Calculated properties

With v2-sregTM, we obtain for RbNa2CuS2 (I4/mmm) a calculated lowest direct bandgap of 2.321 eV.
Calculations on rhombohedral LiAg2BiCl6 (R3) with CAM-B3LYP yield a calculated lowest direct bandgap of 7.327 eV.
Calculations on lime (calcia) (+3.6% shear strain between [110] and [001]) with B3LYP yield a calculated lowest direct bandgap of 5.991 eV, an energy relative to the unstrained structure of 4.783 meV/atom and a shear stress component of 2.881 GPa. In the lab, unstrained CaO (NaCl type, Fm-3m) shows a smallest direct gap of 6.88 eV (single crystal, 2 K, direct gap at X point).
With DD-PBE0, we obtain for orthorhombic barium tin oxide (BaSnO3) (Cmcm) a calculated lowest direct bandgap of 4.145 eV. Experimentally, BaSnO3 (cubic perovskite, Pm-3m) has a smallest direct gap of 3.1 eV (single crystal, optical transmission).
With HSE06, we obtain for orthorhombic ordered Mg0.75Zn0.25O (Pmm2) (at 4 GPa) a calculated lowest direct bandgap of 4.709 eV.
With DD-RSH-CAM, we obtain for cubic AlB3N4 (P-43m) (-1.5% uniaxial strain along [110], other dimensions held) a calculated lowest direct bandgap of 5.726 eV.
With r²SCAN+D3(BJ), we obtain for SiSSe (C2/m) (at 3 GPa) a calculated lowest direct bandgap of 2.755 eV.
Calculations on cubic CsRbSe (F-43m) with DD-RSH-CAM yield a calculated lowest direct bandgap of 4.143 eV.
Calculations on tetragonal K4TlF5 (I4) (on the lattice of Rb4TlF5) with HISS yield a calculated lowest direct bandgap of 6.317 eV.
Calculations on rhombohedral ordered ZnSe0.5Te0.5 (R3m) with LDA+SOC (remark: doubtful: the gap is so narrow that the bands may be crossed or inverted) yield a calculated lowest direct bandgap of 0.056 eV. In experiments on ZnSe0.5Te0.5 (alloy, F-43m), the band gap is 2.12 eV.
With GW (G₀W₀@PBE), we obtain for Nowotny–Juza lithium zinc nitride a calculated lowest direct bandgap of 1.430 eV. When it is measured, the band gap is 1.91 eV (at an unstated temperature).
Calculations on rhombohedral ordered In0.8Al0.2P0.6As0.4 (R3m) with HSE06 yield a calculated lowest direct bandgap of 1.146 eV.
Calculations on 15R-SiC (R3m) (at 20 GPa) with TPSSh yield a calculated lowest direct bandgap of 3.933 eV. In the lab, SiC (cubic, F-43m) at ambient pressure shows a smallest direct gap of 6.0 eV (300 K).
Calculations on rhombohedral BaSbO3 (R-3) (-2.25% biaxial strain in the (11-20) plane, other dimensions held) with evGW@r²SCAN yield a calculated lowest direct bandgap of 3.210 eV. In experiments on unstrained BaSbO3 (breathing-distorted cubic perovskite, Fm-3m), the smallest direct gap is 2.54 eV (powder, 300 K, diffuse reflectance spectroscopy).
Calculations on triclinic SbAs3O4F4 (P1) with RS-DDH yield a calculated lowest direct bandgap of 6.434 eV.
With PBE0, we obtain for orthorhombic ordered Mg0.5Hg0.25Zn0.25Te (Pmm2) (+1.6% biaxial strain in the (100) plane) a calculated lowest direct bandgap of 2.278 eV.
Calculations on orthorhombic HfSH2 (Pmn21) with PBEsol (remark: doubtful: the gap is so narrow that the bands may be crossed or inverted) yield a calculated lowest direct bandgap of 0.134 eV.
Calculations on triclinic TiTeSe2S2 (P-1) (+3.6% biaxial strain in the (100) plane) with HSE03 yield a calculated lowest direct bandgap of 0.623 eV.
With GW (G₀W₀@r²SCAN), we obtain for chalcopyrite zinc germanium diarsenide a calculated lowest direct bandgap of 1.112 eV. Measurements on it find a band gap of 1.15 eV (chalcopyrite, at Γ).
With evGW0@PBEsol, we obtain for rhombohedral SbInF6 (R-3) (on the lattice of SbRhF6) a calculated lowest direct bandgap of 5.976 eV.
Calculations on rhombohedral Li2SiTeO6 (R3) with r²SCAN+rVV10 yield a calculated lowest direct bandgap of 4.611 eV.
With GW (G₀W₀@HSE06), we obtain for MgO (Fm-3m) (+2% uniaxial strain along [001], other dimensions held) a calculated lowest direct bandgap of 7.910 eV. As measured, unstrained MgO (magnesia, Fm-3m) has a band gap of 7.8 eV.
With rev-vdW-DF2, we obtain for tetragonal CuBS2 (I-42d) a calculated lowest direct bandgap of 1.720 eV. In experiments on CuBS2 (I-42d), the band gap is 3.61 eV (powder, UV-Vis diffuse reflectance).
With HSE06, we obtain for tetragonal MgInAlSe4 (I-4) (+1.5% biaxial strain in the (110) plane) a calculated lowest direct bandgap of 2.759 eV.